DFT results

r2SCAN meta-GGA gives T′-phase CuEu$_2$O$_4$ a bulk modulus of 149 GPa.

DFT (PBE) predicts that PdRhMn$_2$ (Fm-3m) has a ρ of 9.13 g/cm³, a formation energy with respect to competing phases of 99 meV atom⁻¹, an atomization energy per atom of 4.48 eV per atom and a density of states at the Fermi energy of 0.34 per eV per atom.

r2SCAN meta-GGA predicts that BeBaSiO$_4$ (F-43m) has a ρ of 3.94 g/cm³, a formation energy with respect to competing phases of 43 meV atom⁻¹ and an atomization energy per atom of 6.27 eV per atom.

r2SCAN meta-GGA gives CuFeSrAs$_2$ (I-4m2) an atomic volume of 20 Å³/atom.

r2SCAN meta-GGA predicts that Fe$_4$RbCsO$_8$ (R3) has a ρ of 4.25 g/cm³, an atomization energy per atom of 4.64 eV per atom and a density of states at the Fermi energy of 0.18 per eV per atom.

r2SCAN meta-GGA predicts that vanadium trifluoride (VF$_3$) (Fd-3m) has a magnetic moment of 0.5 μ_B/atom.

r2SCAN meta-GGA gives Fe$_2$BO$_6$C (R32) a magnetic moment of 0.0 μ_B/atom.

r2SCAN meta-GGA gives cobalt metastannate (CoSnO$_3$) (R-3) a ΔH$_f$ of -1.5 eV per atom.

DFT (PBE) gives CaPtAl (Pnma) an atomic volume of 20 Å³/atom. Measurements on it find a volume of 19.82 Å³/atom (293 K, diffraction).

HSEsol gives cadmium germanium nitride (CdGeN$_2$) (I-42d) a ΔH$_f$ of -0.1 eV per atom.

r2SCAN+rVV10 predicts that BeHF (C2/m) has a ρ of 1.39 g/cm³, a formation energy with respect to competing phases of 63 meV atom⁻¹ and an atomization energy per atom of 4.10 eV per atom.

r2SCAN meta-GGA gives CoRuSi2 (P21) a ΔH$_f$ of -0.6 eV per atom.